First-principles data

1. ordered Sc₀.₅In₀.₂₅Al₀.₂₅N (P3m1, #156): HSE06 hybrid DFT calculated bandgap energy 2.86 eV
2. Ga₃B₂P₃Sb₂ (R3m, #160), under biaxial strain of +1% in the (0001) plane, other dimensions fixed: r2SCAN meta-GGA lowest optical-branch frequency at the BZ center (negative for an imaginary mode) 43.73 1/cm
3. RbBa₂TaO₅ (Immm, #71), +0.8% biaxial strain parallel to (010): r2SCAN meta-GGA lowest optical-branch frequency at the BZ center (negative for an imaginary mode) 38.46 1/cm, one-third of the trace of the high-frequency dielectric tensor 3.847, long-wavelength refractive index n_∞ averaged over polarisation directions 1.961
4. ordered Zr₀.₅Ti₁.₅Ge (I4mm, #107): optB88-vdW DOS within ~0.2 eV of E_F 0.994 states/eV per atom
5. NbAgCo₃Ni (R3m, #160), +0.75% biaxial strain parallel to (0001): CHGNet 0.3.0 (machine-learned potential) lowest optical-branch frequency at the BZ center (negative for an imaginary mode) -71.16 1/cm
6. MnCr₂Se₄ (P-1, #2): HSEsol (remark: doubtful) volume 19.9 Å³/atom
7. ordered K₂Si₀.₅Ge₀.₅Sb₂ (I222, #23): r2SCAN meta-GGA direction-averaged hole mass m_h (harmonic mean) 0.812 m_e
8. HfTi2C3 (P3m1): rev-vdW-DF2 average electron effective mass 0.54 m_e
9. PdNiP (P-62m): optPBE-vdW E_form -0.40 eV atom⁻¹
10. In5P2As3 (R3m): PET-MAD-S 1.6 (machine-learned potential) K_0 59 GPa
11. scheelite-type scandium vanadate, +0.75% biaxial strain parallel to (001): DFT (PBEsol) strain energy per atom 1.205 meV atom⁻¹, direction-averaged in-plane stress σ_ip (positive for tension) 2.466 GPa
12. Nb₂Cr₃Mo (R-3m, #166), +0.5% biaxial strain parallel to (0001): r2SCAN meta-GGA DOS within ~0.2 eV of E_F 1.078 states/eV per atom, strain energy per atom 0.778 meV atom⁻¹, direction-averaged in-plane stress σ_ip (positive for tension) 1.403 GPa
13. TeP₂O₆F₂ (P-3, #147), -0.5% biaxial strain parallel to (0001): rVV10 strain energy per atom 0.109 meV atom⁻¹, direction-averaged in-plane stress σ_ip (positive for tension) -0.239 GPa
14. ordered CaHg₀.₅Zn₀.₅Se₂ (R3m, #160): HSE06 hybrid DFT E_form -1.20 eV atom⁻¹
15. WRuAg2 (Cmcm): sX-LDA DOS within ~0.2 eV of E_F 0.444 states/eV per atom
16. SnTa₂O₆ (C2/c, #15): r2SCAN meta-GGA average of the 6 shortest interatomic distances from the Ta site 2.004 Å
17. KNa2AsS4 (I-42m): r2SCAN meta-GGA E_form -0.99 eV atom⁻¹
18. MgZn2SSe2 (P3m1), on the lattice of MgCd2SSe2: DFT (PBEsol) lowest optical-branch frequency at the BZ center (negative for an imaginary mode) -71.66 1/cm
19. SrPt₂Ga₃ (P6/mmm, #191): r2SCAN meta-GGA E_form -0.71 eV atom⁻¹
20. LaYBi₂ (C2/m, #12): DFT-LDA DOS within ~0.4 eV of E_F 0.188 states/eV per atom
21. SnSiSe₃ (R-3, #148): r2SCAN meta-GGA (remark: doubtful: it relaxed to a cell whose proportions differ from the given one's by over 8%) elastic tensor component C33 11.75 GPa, elastic tensor component C44 5.23 GPa, maximum zone-centre vibrational frequency of the computational cell 387.9 1/cm, ν_VRH 0.279, longitudinal wave velocity of the polycrystalline aggregate 2.900 km s⁻¹, transverse wave speed c_T in a polycrystalline solid 1.605 km s⁻¹
22. LiScTe2 (P-3m1): r²SCAN+D3(BJ)-ATM one-third of the trace of the high-frequency dielectric tensor 9.777, long-wavelength refractive index n_∞ averaged over polarisation directions 3.127
23. ordered MgS₀.₅Se₀.₂₅Te₀.₂₅ (Cm, #8): r2SCAN meta-GGA lowest optical-branch frequency at the BZ center (negative for an imaginary mode) 53.36 1/cm, one-third of the trace of the high-frequency dielectric tensor 4.258, long-wavelength refractive index n_∞ averaged over polarisation directions 2.063
24. AlSe (R-3m), on the lattice of AlTe: HSE06+D3(BJ) calculated bandgap energy 1.41 eV
25. GeSi₅C₅Sn (P3m1, #156): DFT (PBEsol) θ_D from elastic constants 597.1 K
26. BaLa₂O₂ (I4/mmm, #139): BLYP (remark: doubtful: it relaxed to a cell whose proportions differ from the given one's by over 8%) K_0 25 GPa
27. Sr₂ScAuO₆ (Fm-3m, #225): MACE-MPA-0 (machine-learned potential) K_0 140 GPa
28. CaLa2Zn (P4/mmm): mBEEF calculated bandgap energy 0.00 eV
29. SrSnF₆ (R-3, #148), constrained to the BaSnF₆ lattice: DFT-LDA calculated bandgap energy 4.48 eV
30. HfO2 (P42/nmc): HSE06 hybrid DFT volume 10.9 Å³/atom [experimental value: HfO2 (P21/c): volume = 11.53 Å³/atom (diffraction)]
31. Pb2AlTaO6 (Fm-3m): DFT (PBEsol) lowest optical-branch frequency at the BZ center (negative for an imaginary mode) 23.22 1/cm, one-third of the trace of the high-frequency dielectric tensor 6.582, long-wavelength refractive index n_∞ averaged over polarisation directions 2.566, optical birefringence (extraordinary minus ordinary) 0.000
32. Mg4AgCu (I422): DFT-LDA DOS within ~0.2 eV of E_F 0.322 states/eV per atom